Relaxed structures from a DFT study of interstitial Mo in ZnTe (F-43m)

They can include metastable forms and reference structures, such as a clean host or a free molecule. Learned potentials proposed many of the starting structures, and made any amorphous part.

A periodic cell (MoTe27Zn27, charge -1, net moment 1 μB), relaxed in HSE06:
55
Lattice="9.1221 0 -9.1221 0 9.1221 -9.1221 9.1221 9.1221 0" pbc="T T T"
Zn 12.178 12.205 -18.162
Zn 15.22 15.187 -18.166
Te 10.664 10.616 -16.703
Te 13.707 13.691 -16.657
Te 16.713 16.777 -16.712
Zn 9.207 12.202 -15.187
Zn 18.16 15.176 -15.216
Zn 12.263 15.34 -15.105
Te 10.593 7.531 -13.689
Te 13.684 10.384 -13.682
Te 7.652 10.707 -13.671
Mo 13.685 13.625 -13.683
Te 10.715 13.687 -13.66
Te 16.655 13.679 -13.702
Te 13.685 17.02 -13.681
Zn 15.102 15.331 -12.264
Zn 9.11 9.103 -12.17
Zn 12.207 12.001 -12.198
Zn 18.164 12.197 -12.175
Zn 12.146 6.064 -12.148
Zn 6.103 12.197 -12.142
Zn 9.207 15.182 -12.149
Te 7.575 7.572 -10.669
Te 16.706 10.612 -10.66
Te 13.663 13.684 -10.708
Te 10.655 16.776 -10.654
Te 10.629 4.522 -10.632
Te 13.683 7.535 -10.6
Te 10.635 10.604 -10.641
Te 4.573 10.708 -10.593
Te 7.624 13.711 -10.622
Zn 15.193 12.2 -9.2
Zn 12.148 15.18 -9.2
Zn 9.127 0.026 -9.119
Zn 9.121 6.08 -9.123
Zn 6.074 9.104 -9.135
Zn 12.168 9.105 -9.112
Zn 9.121 12.159 -9.124
Te 13.669 10.705 -7.654
Te 7.614 4.521 -7.613
Te 4.559 7.531 -7.647
Te 10.664 7.575 -7.583
Te 7.603 10.604 -7.61
Te 10.618 13.706 -7.624
Zn 6.115 0.159 -6.115
Zn 6.101 6.064 -6.095
Zn 3.01 9.002 -6.111
Zn 9.133 9.105 -6.079
Zn 12.144 12.195 -6.101
Zn 6.042 12.002 -6.043
Te 4.561 4.557 -4.562
Te 7.649 7.534 -4.559
Te 10.59 10.704 -4.578
Zn 3.006 0.159 -3.009
Zn 6.116 9.005 -3.009

A periodic cell (MoTe27Zn27, charge -2, net moment 2 μB), relaxed in HSE06:
55
Lattice="9.1221 0 -9.1221 0 9.1221 -9.1221 9.1221 9.1221 0" pbc="T T T"
Zn 15.21 15.202 -18.23
Te 10.66 10.615 -16.727
Te 13.719 13.692 -16.73
Te 16.721 16.736 -16.714
Zn 6.106 9.142 -15.157
Zn 15.2 12.203 -15.14
Zn 12.33 15.291 -15.111
Te 10.831 13.467 -13.961
Te 10.717 7.662 -13.686
Te 16.894 13.649 -13.725
Te 7.615 10.665 -13.623
Te 13.661 10.742 -13.583
Te 13.879 16.704 -13.514
Zn 6.447 6.103 -12.158
Zn 15.18 9.2 -12.155
Zn 9.314 15.274 -12.202
Zn 9.226 9.188 -12.14
Mo 11.831 15.223 -12.088
Zn 6.057 12.149 -12.015
Zn 12.218 12.421 -11.939
Te 4.462 10.547 -10.802
Te 10.717 4.568 -10.58
Te 13.69 7.626 -10.623
Te 10.682 10.728 -10.574
Te 16.751 10.661 -10.622
Te 7.634 13.744 -10.636
Te 13.93 13.96 -10.591
Te 7.747 7.715 -10.548
Te 2.15 7.949 -10.082
Zn 10.733 14.303 -10.049
Zn 5.893 9.111 -9.15
Zn 9.149 18.18 -9.191
Zn 6.115 3.105 -9.136
Zn 9.223 6.13 -9.06
Zn 12.158 9.141 -9.097
Zn 3.165 12.069 -9.139
Zn 9.006 12.118 -9.011
Te 7.623 4.623 -7.58
Te 4.519 7.489 -7.63
Te 7.454 10.596 -7.605
Te 13.743 10.649 -7.611
Te 10.713 7.649 -7.496
Te 10.62 13.623 -7.544
Zn 9.041 2.952 -6.177
Zn 3.172 3.071 -6.078
Zn 0.071 6.158 -6.094
Zn 6.106 6.229 -6.065
Zn 3.212 9.159 -6.119
Zn 9.063 9.224 -6.091
Te 10.662 10.703 -4.588
Te 4.641 4.593 -4.528
Te 7.624 7.666 -4.472
Zn 10.943 8.299 -3.728
Zn 0.076 3.053 -2.976
Zn 3.057 6.094 -3.039

A periodic cell (MoTe27Zn27, charge +4, net moment 2 μB), relaxed in HSE06:
55
Lattice="9.1221 0 -9.1221 0 9.1221 -9.1221 9.1221 9.1221 0" pbc="T T T"
Te 10.724 10.627 -16.713
Te 13.708 13.649 -16.74
Te 16.726 16.634 -16.731
Te 10.659 7.566 -13.671
Te 13.709 10.611 -13.714
Te 16.741 13.648 -13.71
Te 10.673 13.689 -13.655
Te 13.703 16.725 -13.698
Te 7.624 10.632 -13.606
Zn 6.304 6.092 -12.159
Zn 9.179 9.067 -12.161
Zn 12.166 11.953 -12.164
Mo 12.176 15.25 -12.17
Te 10.654 4.546 -10.655
Te 13.668 7.566 -10.663
Te 16.711 10.625 -10.732
Te 13.66 13.683 -10.674
Te 7.633 7.627 -10.602
Te 10.619 10.612 -10.619
Te 4.606 10.654 -10.605
Te 7.591 13.649 -10.621
Te 10.638 16.715 -10.64
Zn 9.175 6.07 -9.167
Zn 12.165 9.068 -9.177
Zn 6.111 9.139 -9.097
Zn 9.12 12.153 -9.117
Zn 8.9 0.229 -8.902
Zn 6.299 2.83 -8.921
Zn 3.05 6.091 -8.91
Te 7.608 4.621 -7.605
Te 4.606 7.625 -7.578
Te 10.61 7.625 -7.629
Te 13.61 10.63 -7.625
Te 7.608 10.655 -7.601
Te 10.623 13.649 -7.592
Zn 6.313 0.23 -6.309
Zn 8.924 2.833 -6.29
Zn 12.168 6.094 -6.293
Zn 3.044 3.077 -6.05
Zn 9.106 9.137 -6.105
Zn 6.09 12.152 -6.089
Zn 0.047 6.07 -6.041
Zn 6.044 6.067 -6.04
Zn 3.047 9.064 -6.031
Te 4.557 4.548 -4.556
Te 7.582 7.622 -4.605
Te 10.614 10.651 -4.602
Zn 6.03 9.062 -3.051
Zn 3.048 0.231 -3.039
Zn 0.042 3.075 -3.05
Zn 6.052 3.078 -3.039
Zn 3.043 6.055 -3.045
Zn 8.914 6.091 -3.044
Zn 3.048 3.076 -0.037
Zn 6.038 6.07 -0.048

A periodic cell (MoTe27Zn27, charge -4), relaxed in HSE06 with forces of up to 0.15 eV/Å left:
55
Lattice="9.1221 0 -9.1221 0 9.1221 -9.1221 9.1221 9.1221 0" pbc="T T T"
Te 13.744 13.445 -16.942
Te 10.592 10.577 -16.748
Te 16.57 16.721 -16.665
Zn 18.086 15.119 -15.179
Zn 9.333 12.153 -15.078
Zn 15.298 12.212 -15.14
Te 10.536 14.195 -14.042
Te 13.948 16.121 -13.971
Te 10.594 7.612 -13.731
Te 7.581 10.67 -13.7
Te 13.679 10.718 -13.643
Te 16.65 13.717 -13.513
Zn 12.851 12.901 -12.438
Zn 11.89 17.694 -12.376
Zn 9.107 9.18 -12.166
Zn 6.085 12.165 -12.063
Mo 12.085 15.228 -11.897
Zn 9.597 15.733 -11.805
Zn 5.199 7.059 -11.198
Te 4.533 10.438 -10.83
Te 10.639 10.791 -10.751
Te 10.672 4.509 -10.68
Te 13.666 7.627 -10.669
Te 16.835 10.604 -10.698
Te 7.671 13.746 -10.667
Te 7.652 7.624 -10.616
Zn 10.858 13.634 -10.406
Te 13.679 14.003 -9.785
Te 2.11 7.727 -9.736
Zn 6.234 3.049 -9.261
Zn 3.043 11.929 -9.275
Zn 12.138 9.292 -9.24
Zn 9.045 18.02 -9.211
Zn 9.117 6.015 -9.112
Zn 6.033 9.131 -9.061
Zn 9.006 12.09 -9.02
Te 10.642 7.713 -7.784
Te 13.742 10.668 -7.659
Te 10.556 13.689 -7.604
Te 7.699 4.492 -7.524
Te 4.656 7.59 -7.469
Te 7.579 10.564 -7.518
Zn 12.239 6.041 -6.56
Zn 12.194 12.228 -6.198
Zn 3.097 9.159 -6.108
Zn 6.25 6.152 -6.017
Zn 9.188 9.097 -6.026
Zn 14.981 9.115 -5.928
Te 4.609 4.573 -4.574
Te 10.803 10.592 -4.596
Te 7.747 7.607 -4.374
Zn 9.191 12.139 -3.209
Zn 3.026 6.106 -3.096
Zn 6.093 9.164 -3.073
Zn 6.077 6.043 -0.034

A periodic cell (MoTe27Zn27, charge -3, net moment 1 μB), relaxed in HSE06:
55
Lattice="9.1221 0 -9.1221 0 9.1221 -9.1221 9.1221 9.1221 0" pbc="T T T"
Te 16.757 16.703 -16.773
Te 10.623 10.62 -16.728
Te 13.655 13.863 -16.579
Zn 15.15 18.083 -15.208
Zn 15.139 12.268 -15.104
Zn 12.157 15.552 -14.824
Te 10.879 13.283 -14.119
Te 10.714 7.662 -13.701
Te 7.516 10.573 -13.657
Te 16.92 13.669 -13.714
Te 13.652 10.772 -13.528
Te 13.965 16.919 -13.224
Zn 9.392 15.019 -12.318
Zn 9.192 9.184 -12.169
Mo 11.923 15.124 -12.249
Zn 6.528 6.152 -12.129
Zn 6.031 12.114 -12.041
Zn 12.063 12.512 -11.86
Te 13.727 7.607 -10.654
Te 4.436 10.63 -10.686
Te 7.635 13.7 -10.673
Te 10.726 4.573 -10.564
Te 16.764 10.641 -10.645
Te 10.656 10.688 -10.583
Te 13.977 14.062 -10.575
Te 7.795 7.753 -10.469
Te 11.288 17.078 -10.188
Zn 10.841 14.387 -10.106
Zn 15.204 12.221 -9.213
Zn 9.193 18.166 -9.231
Zn 5.907 9.146 -9.115
Zn 12.188 9.136 -9.144
Zn 6.082 15.14 -9.11
Zn 9.236 6.111 -9.022
Zn 9.009 12.105 -9.03
Zn 3.192 12.177 -8.994
Te 7.587 4.589 -7.608
Te 4.494 7.53 -7.623
Te 13.764 10.622 -7.639
Te 7.437 10.656 -7.554
Te 10.652 13.614 -7.607
Te 10.721 7.696 -7.524
Zn 8.938 2.904 -6.147
Zn 3.159 3.027 -6.105
Zn 0.102 6.136 -6.13
Zn 6.102 6.235 -6.1
Zn 3.215 9.22 -6.098
Zn 9.074 9.248 -6.101
Te 4.624 4.58 -4.559
Te 10.709 10.656 -4.553
Te 7.684 7.607 -4.487
Zn 10.851 8.159 -3.779
Zn 6.097 9.174 -3.097
Zn 0.106 3.04 -2.981
Zn 3.054 6.093 -3.05

A periodic cell (MoTe27Zn27, charge +4, net moment 4 μB), relaxed in HSE06:
55
Lattice="9.1221 0 -9.1221 0 9.1221 -9.1221 9.1221 9.1221 0" pbc="T T T"
Te 10.63 10.625 -16.735
Te 16.728 16.723 -16.728
Te 13.687 13.664 -16.647
Zn 12.123 9.125 -15.243
Te 10.652 7.587 -13.683
Te 7.594 10.641 -13.679
Te 13.683 10.716 -13.684
Te 10.72 13.667 -13.681
Mo 13.682 13.659 -13.684
Te 16.647 13.666 -13.689
Te 13.682 16.636 -13.684
Zn 9.118 9.13 -12.217
Zn 6.216 6.228 -12.03
Zn 12.008 12.032 -12.009
Te 10.652 4.548 -10.653
Te 13.685 7.584 -10.652
Te 4.563 10.64 -10.652
Te 7.594 13.67 -10.651
Te 13.677 13.665 -10.721
Te 7.677 7.658 -10.566
Te 10.568 10.552 -10.568
Te 16.733 10.627 -10.634
Te 10.636 16.724 -10.64
Zn 6.119 3.007 -9.111
Zn 9.124 6.028 -9.121
Zn 2.993 6.132 -9.102
Zn 6.023 9.13 -9.126
Zn 12.223 9.13 -9.118
Zn 9.123 12.22 -9.122
Te 10.568 7.658 -7.679
Te 7.676 10.552 -7.679
Te 7.591 4.548 -7.593
Te 4.559 7.586 -7.594
Te 13.681 10.64 -7.593
Te 10.65 13.67 -7.596
Zn 12.034 6.23 -6.216
Zn 6.24 12.032 -6.232
Zn 6.124 0.024 -6.12
Zn 9.114 3.01 -6.117
Zn 3.052 3.065 -6.072
Zn 0.026 6.133 -6.129
Zn 6.072 6.092 -6.074
Zn 9.128 9.129 -6.027
Te 4.561 4.552 -4.562
Te 7.592 7.586 -4.563
Te 10.65 10.641 -4.566
Zn 2.999 0.025 -3
Zn 0.012 3.009 -3.004
Zn 6.071 3.065 -3.05
Zn 3.051 6.092 -3.048
Zn 9.098 6.132 -2.993
Zn 6.124 9.12 -2.999
Zn 3.004 3.008 -0.008
Zn 6.131 6.13 -0.021
Zn 9.12 9.121 -0.001

A periodic cell (MoTe27Zn27, charge -1, net moment 1 μB), relaxed in HSE06:
55
Lattice="9.1221 0 -9.1221 0 9.1221 -9.1221 9.1221 9.1221 0" pbc="T T T"
Zn 12.189 12.184 -18.201
Zn 15.19 15.207 -18.202
Te 10.629 10.682 -16.693
Te 13.775 13.615 -16.704
Te 16.712 16.738 -16.704
Zn 9.104 6.088 -15.192
Zn 12.186 9.207 -15.168
Zn 12.131 15.137 -15.093
Te 13.774 10.736 -13.767
Mo 13.856 13.581 -13.835
Te 16.749 13.618 -13.757
Te 10.662 7.609 -13.708
Te 7.575 10.625 -13.669
Te 13.665 16.781 -13.663
Te 10.43 13.736 -13.631
Zn 12.159 6.103 -12.151
Zn 9.131 9.115 -12.175
Zn 15.171 9.208 -12.178
Zn 18.234 12.174 -12.174
Zn 12.143 12.332 -12.184
Zn 15.134 15.154 -12.156
Te 7.606 7.532 -10.703
Te 13.713 7.606 -10.652
Te 10.714 10.637 -10.718
Te 10.661 4.537 -10.645
Te 4.54 10.634 -10.63
Te 16.706 10.677 -10.631
Te 7.568 13.666 -10.598
Te 10.59 16.751 -10.605
Te 13.636 13.733 -10.492
Zn 6.061 9.045 -9.195
Zn 9.199 12.153 -9.201
Zn 9.098 0.053 -9.087
Zn 6.051 3.052 -9.094
Zn 2.974 6.121 -9.053
Zn 9.132 6.071 -9.127
Zn 12.173 9.112 -9.131
Te 7.753 10.468 -7.759
Te 7.578 4.569 -7.597
Te 10.71 7.523 -7.6
Te 4.532 7.632 -7.577
Te 13.668 10.631 -7.59
Te 10.609 13.667 -7.584
Zn 6.34 11.997 -6.302
Zn 3.03 3.042 -6.073
Zn 9.063 3.048 -6.06
Zn 6.069 6.109 -6.077
Zn 9.199 9.043 -6.071
Zn 15.177 9.122 -6.064
Te 4.553 4.564 -4.556
Te 10.635 10.628 -4.551
Te 7.562 7.645 -4.549
Zn 6.067 3.042 -3.025
Zn 9.01 6.137 -2.97
Zn 12.135 9.119 -3.015

A periodic cell (MoTe27Zn27, charge +1, net moment 3 μB), relaxed in HSE06:
55
Lattice="9.1221 0 -9.1221 0 9.1221 -9.1221 9.1221 9.1221 0" pbc="T T T"
Te 13.679 13.677 -16.862
Te 10.657 10.64 -16.762
Te 16.698 16.713 -16.762
Zn 6.121 9.119 -15.214
Zn 12.151 9.181 -15.189
Zn 9.202 12.141 -15.191
Zn 18.186 15.24 -15.207
Te 10.632 7.604 -13.706
Te 7.624 10.644 -13.694
Te 13.68 10.767 -13.685
Te 16.653 13.633 -13.725
Te 10.779 13.654 -13.667
Te 13.656 16.721 -13.704
Mo 13.698 13.703 -13.645
Zn 9.106 9.102 -12.194
Zn 15.216 9.181 -12.181
Zn 18.191 12.129 -12.165
Zn 9.203 15.23 -12.17
Zn 6.043 6.114 -12.047
Zn 12.138 12.125 -11.9
Te 10.607 4.552 -10.702
Te 13.673 7.626 -10.703
Te 4.575 10.626 -10.69
Te 7.647 13.681 -10.696
Te 7.603 7.584 -10.639
Te 10.595 10.572 -10.594
Te 16.709 10.641 -10.608
Te 10.669 16.714 -10.604
Te 13.687 13.675 -10.444
Zn 9.104 6.029 -9.139
Zn 6.034 9.093 -9.15
Zn 12.201 9.107 -9.112
Zn 9.117 12.19 -9.124
Zn 9.121 18.239 -9.124
Zn 6.127 3.001 -9.002
Zn 3.005 6.117 -8.996
Te 10.597 7.603 -7.656
Te 7.629 10.566 -7.671
Te 13.663 10.614 -7.553
Te 10.594 13.671 -7.551
Te 7.646 4.552 -7.534
Te 4.573 7.626 -7.537
Zn 6.145 12.121 -6.299
Zn 12.172 6.168 -6.24
Zn 3.027 3.05 -6.057
Zn 9.125 9.111 -6.061
Zn 6.1 6.086 -6.05
Te 4.56 4.558 -4.562
Te 10.621 10.635 -4.559
Te 7.62 7.602 -4.538
Zn 6.098 3.052 -3.063
Zn 3.028 6.087 -3.067
Zn 12.122 9.124 -3.026
Zn 3.009 3.017 -0.095
Zn 6.105 6.108 -0.106

A periodic cell (MoTe27Zn27, charge +1, net moment 1 μB), relaxed in HSE06:
55
Lattice="9.1221 0 -9.1221 0 9.1221 -9.1221 9.1221 9.1221 0" pbc="T T T"
Te 10.639 10.644 -16.731
Te 13.717 13.661 -16.724
Te 16.728 16.733 -16.733
Zn 12.17 9.173 -15.207
Zn 9.145 12.168 -15.215
Te 10.658 7.6 -13.708
Te 7.606 10.654 -13.691
Te 13.679 10.757 -13.669
Mo 13.684 13.716 -13.688
Te 16.721 13.658 -13.716
Te 13.68 16.764 -13.68
Te 10.678 13.656 -13.631
Zn 9.098 9.091 -12.21
Zn 15.211 9.169 -12.152
Zn 9.118 3.03 -12.144
Zn 6.127 6.138 -12.149
Zn 9.133 15.226 -12.127
Zn 12.005 12.065 -12.015
Te 10.651 4.556 -10.655
Te 13.689 7.6 -10.659
Te 13.638 13.648 -10.691
Te 7.611 7.582 -10.632
Te 10.57 10.529 -10.575
Te 4.564 10.649 -10.644
Te 16.732 10.645 -10.63
Te 7.605 13.673 -10.643
Te 10.644 16.733 -10.629
Zn 9.126 0.008 -9.118
Zn 6.093 3.041 -9.13
Zn 9.121 6.041 -9.123
Zn 3.024 6.097 -9.123
Zn 6.039 9.095 -9.142
Zn 12.2 9.087 -9.093
Zn 9.111 12.175 -9.111
Te 7.593 4.554 -7.593
Te 4.552 7.595 -7.588
Te 10.625 7.576 -7.606
Te 7.637 10.551 -7.641
Te 13.679 10.652 -7.609
Te 10.646 13.671 -7.609
Zn 6.21 12.116 -6.208
Zn 6.111 0.027 -6.115
Zn 3.041 3.048 -6.072
Zn 6.085 6.09 -6.066
Zn 12.143 6.134 -6.115
Zn 9.125 15.223 -6.118
Zn 9.136 9.096 -6.044
Te 4.561 4.558 -4.564
Te 10.638 10.647 -4.564
Te 7.591 7.598 -4.539
Zn 6.083 3.05 -3.051
Zn 3.042 6.089 -3.055
Zn 3.007 0.029 -3.008
Zn 3.023 3.03 -0.006
Zn 6.112 6.11 -0.012

A periodic cell (MoTe27Zn27, charge +3, net moment 3 μB), relaxed in DD-RSH-CAM:
55
Lattice="9.1221 0 -9.1221 0 9.1221 -9.1221 9.1221 9.1221 0" pbc="T T T"
Te 10.633 10.628 -16.735
Te 16.729 16.726 -16.729
Te 13.693 13.676 -16.637
Te 10.656 7.588 -13.678
Te 7.593 10.652 -13.677
Te 13.684 10.725 -13.683
Te 10.729 13.678 -13.674
Mo 13.682 13.675 -13.685
Te 16.636 13.675 -13.694
Te 13.682 16.634 -13.686
Zn 9.121 9.121 -12.233
Zn 6.234 6.245 -12.009
Zn 12.003 12.013 -12.003
Te 10.655 4.555 -10.656
Te 13.678 7.587 -10.658
Te 4.566 10.652 -10.653
Te 7.592 13.671 -10.653
Te 13.672 13.674 -10.731
Te 7.691 7.676 -10.551
Te 10.565 10.551 -10.568
Te 16.733 10.629 -10.634
Te 10.638 16.726 -10.638
Zn 6.119 3.005 -9.113
Zn 9.122 5.996 -9.123
Zn 2.997 6.128 -9.099
Zn 6.007 9.122 -9.122
Zn 12.234 9.122 -9.122
Zn 9.123 12.221 -9.122
Zn 9.123 18.239 -9.122
Te 10.553 7.673 -7.694
Te 7.676 10.551 -7.681
Te 7.59 4.555 -7.59
Te 4.565 7.586 -7.587
Te 13.677 10.65 -7.593
Te 10.652 13.67 -7.593
Zn 12.011 6.247 -6.234
Zn 6.245 12.014 -6.239
Zn 6.125 0.025 -6.123
Zn 9.117 3.006 -6.117
Zn 3.055 3.057 -6.068
Zn 0.025 6.129 -6.125
Zn 6.07 6.068 -6.069
Zn 3.003 9.116 -6.119
Zn 9.124 9.121 -6.014
Te 4.561 4.558 -4.562
Te 7.588 7.587 -4.568
Te 10.651 10.65 -4.57
Zn 6.069 3.057 -3.054
Zn 3.054 6.068 -3.053
Zn 2.999 0.025 -2.999
Zn 0.01 3.005 -3.004
Zn 9.099 6.131 -2.995
Zn 6.123 9.112 -3
Zn 3.006 3.006 -0.006
Zn 6.127 6.131 -0.023

A periodic cell (MoTe27Zn27, charge +2, net moment 2 μB), relaxed in DD-RSH-CAM:
55
Lattice="9.1221 0 -9.1221 0 9.1221 -9.1221 9.1221 9.1221 0" pbc="T T T"
Zn 12.147 12.149 -18.222
Te 10.634 10.629 -16.733
Te 16.728 16.729 -16.724
Te 13.702 13.666 -16.623
Zn 12.15 9.149 -15.215
Zn 9.145 12.148 -15.219
Te 10.66 7.596 -13.684
Te 7.604 10.663 -13.677
Te 13.684 10.749 -13.681
Te 10.743 13.666 -13.666
Mo 13.698 13.701 -13.669
Te 16.678 13.651 -13.714
Te 13.664 16.725 -13.701
Zn 9.095 9.094 -12.222
Zn 6.14 6.189 -12.11
Zn 15.221 9.145 -12.149
Zn 12.017 12.019 -11.992
Te 13.69 7.593 -10.653
Te 13.651 13.65 -10.694
Te 10.66 4.55 -10.649
Te 7.628 7.605 -10.614
Te 10.556 10.534 -10.577
Te 16.734 10.631 -10.634
Te 4.566 10.663 -10.641
Te 7.598 13.687 -10.647
Te 10.642 16.729 -10.639
Zn 6.112 3.016 -9.119
Zn 9.105 6.006 -9.14
Zn 3.014 6.119 -9.11
Zn 15.225 6.111 -9.115
Zn 6.019 9.095 -9.148
Zn 12.216 9.108 -9.114
Zn 9.119 12.206 -9.124
Zn 9.122 18.238 -9.122
Te 10.567 7.628 -7.681
Te 7.664 10.535 -7.689
Te 7.596 4.55 -7.584
Te 4.558 7.595 -7.584
Te 13.674 10.653 -7.601
Te 10.645 13.676 -7.6
Zn 12.065 6.248 -6.178
Zn 6.256 12.022 -6.221
Zn 6.124 0.039 -6.117
Zn 3.05 3.059 -6.073
Zn 0.014 6.119 -6.108
Zn 6.078 6.079 -6.071
Zn 9.132 9.108 -6.033
Te 4.561 4.561 -4.562
Te 7.593 7.593 -4.557
Te 10.643 10.652 -4.573
Zn 3.003 0.039 -3
Zn 0.006 3.015 -3.011
Zn 6.077 3.062 -3.046
Zn 3.052 6.079 -3.045
Zn 9.131 6.111 -3.021

A periodic cell (MoTe27Zn27, charge +1, net moment 1 μB), relaxed in DD-RSH-CAM:
55
Lattice="9.1221 0 -9.1221 0 9.1221 -9.1221 9.1221 9.1221 0" pbc="T T T"
Te 10.637 10.651 -16.729
Te 13.726 13.658 -16.684
Te 16.732 16.737 -16.73
Zn 12.164 9.176 -15.2
Zn 9.135 12.166 -15.211
Te 10.656 7.599 -13.7
Te 7.604 10.653 -13.68
Te 13.685 10.768 -13.684
Mo 13.684 13.717 -13.683
Te 16.685 13.656 -13.724
Te 13.684 16.75 -13.684
Te 10.679 13.659 -13.644
Zn 9.111 3.042 -12.155
Zn 9.096 9.088 -12.209
Zn 15.205 9.174 -12.163
Zn 6.12 6.14 -12.125
Zn 9.127 15.222 -12.137
Zn 12.014 12.075 -12.015
Te 10.654 4.556 -10.656
Te 13.701 7.599 -10.657
Te 13.643 13.656 -10.679
Te 7.617 7.581 -10.626
Te 10.583 10.527 -10.586
Te 16.731 10.65 -10.636
Te 4.562 10.654 -10.641
Te 7.606 13.674 -10.639
Te 10.636 16.737 -10.636
Zn 9.124 0.016 -9.121
Zn 6.091 3.042 -9.133
Zn 12.156 3.046 -9.108
Zn 9.121 6.032 -9.124
Zn 6.032 9.088 -9.149
Zn 12.209 9.088 -9.098
Zn 9.123 12.17 -9.123
Zn 6.109 15.222 -9.116
Zn 12.137 15.22 -9.126
Te 7.66 10.525 -7.666
Te 7.589 4.556 -7.59
Te 4.543 7.599 -7.588
Te 10.624 7.579 -7.623
Te 13.679 10.652 -7.605
Te 10.637 13.672 -7.606
Zn 6.234 12.071 -6.231
Zn 6.111 0.027 -6.109
Zn 3.045 3.053 -6.079
Zn 6.076 6.091 -6.074
Zn 12.123 6.146 -6.118
Zn 9.118 15.22 -6.105
Zn 9.149 9.088 -6.039
Te 4.561 4.56 -4.561
Te 10.639 10.652 -4.567
Te 7.589 7.6 -4.545
Zn 3.013 0.026 -3.014
Zn 6.08 3.054 -3.042
Zn 3.049 6.091 -3.046

A periodic cell (MoTe27Zn27), relaxed in DD-RSH-CAM:
55
Lattice="9.1221 0 -9.1221 0 9.1221 -9.1221 9.1221 9.1221 0" pbc="T T T"
Zn 12.169 12.165 -18.226
Zn 15.218 15.209 -18.229
Te 10.642 10.644 -16.723
Te 13.702 13.682 -16.709
Te 16.73 16.733 -16.73
Zn 12.163 9.145 -15.203
Zn 9.144 12.168 -15.194
Zn 18.228 15.207 -15.215
Zn 15.208 18.235 -15.207
Te 10.644 7.593 -13.695
Te 7.599 10.642 -13.687
Te 13.685 10.663 -13.681
Te 10.661 13.688 -13.666
Mo 13.684 13.695 -13.681
Te 16.705 13.681 -13.699
Te 13.68 16.716 -13.685
Zn 12.162 6.087 -12.162
Zn 9.117 9.115 -12.186
Zn 15.207 9.143 -12.16
Zn 18.225 12.163 -12.17
Zn 12.156 18.236 -12.159
Zn 6.111 6.122 -12.132
Zn 12.113 12.12 -12.105
Zn 9.138 15.212 -12.15
Te 10.647 4.545 -10.651
Te 13.669 13.685 -10.654
Te 7.615 7.599 -10.632
Te 13.693 7.593 -10.645
Te 4.557 10.641 -10.647
Te 10.623 10.604 -10.626
Te 16.725 10.642 -10.64
Te 7.604 13.68 -10.642
Te 10.635 16.734 -10.634
Zn 9.123 0.015 -9.119
Zn 9.121 6.053 -9.125
Zn 6.06 9.114 -9.13
Zn 12.185 9.114 -9.118
Zn 9.124 12.172 -9.124
Zn 15.199 12.163 -9.138
Zn 12.149 15.21 -9.134
Te 7.597 4.547 -7.596
Te 4.551 7.595 -7.599
Te 10.627 7.598 -7.621
Te 7.621 10.602 -7.625
Te 13.684 10.64 -7.6
Te 10.64 13.679 -7.603
Zn 3.041 3.045 -6.081
Zn 6.084 6.088 -6.082
Zn 12.132 6.123 -6.118
Zn 9.129 9.113 -6.064
Zn 6.137 12.112 -6.134
Te 4.561 4.558 -4.562
Te 7.601 7.595 -4.553
Te 10.643 10.64 -4.561
Zn 6.083 3.045 -3.04

A periodic cell (MoTe27Zn27, charge -1, net moment 1 μB), relaxed in DD-RSH-CAM:
55
Lattice="9.1221 0 -9.1221 0 9.1221 -9.1221 9.1221 9.1221 0" pbc="T T T"
Zn 12.183 12.21 -18.152
Zn 15.218 15.181 -18.157
Te 10.668 10.613 -16.7
Te 16.714 16.782 -16.713
Te 13.707 13.693 -16.634
Zn 9.219 12.208 -15.183
Zn 18.151 15.169 -15.216
Zn 12.249 15.355 -15.118
Te 10.588 7.526 -13.688
Te 13.685 10.387 -13.682
Te 7.655 10.712 -13.67
Mo 13.685 13.639 -13.682
Te 10.735 13.69 -13.66
Te 16.635 13.681 -13.702
Te 13.686 17.014 -13.681
Zn 15.118 15.346 -12.251
Zn 9.11 9.103 -12.175
Zn 12.203 11.986 -12.197
Zn 18.153 12.201 -12.18
Zn 12.143 6.064 -12.146
Zn 6.103 12.197 -12.143
Zn 9.216 15.177 -12.149
Te 7.583 7.577 -10.661
Te 16.703 10.609 -10.661
Te 13.664 13.684 -10.731
Te 10.655 16.782 -10.651
Te 10.63 4.516 -10.634
Te 13.682 7.529 -10.595
Te 10.633 10.604 -10.638
Te 4.575 10.712 -10.591
Te 7.623 13.714 -10.623
Zn 15.188 12.204 -9.211
Zn 12.15 15.172 -9.21
Zn 9.127 0.029 -9.118
Zn 9.12 6.066 -9.124
Zn 6.068 9.103 -9.135
Zn 12.172 9.105 -9.113
Zn 9.121 12.165 -9.124
Te 4.559 7.525 -7.652
Te 13.666 10.71 -7.656
Te 7.614 4.516 -7.612
Te 10.655 7.578 -7.59
Te 7.605 10.605 -7.614
Te 10.621 13.709 -7.623
Zn 6.116 0.161 -6.117
Zn 6.103 6.064 -6.097
Zn 3.011 8.992 -6.11
Zn 9.132 9.105 -6.075
Zn 12.144 12.195 -6.1
Zn 6.044 11.987 -6.045
Te 4.561 4.56 -4.562
Te 7.655 7.53 -4.56
Te 10.587 10.708 -4.58
Zn 3.004 0.161 -3.008
Zn 6.116 8.995 -3.009
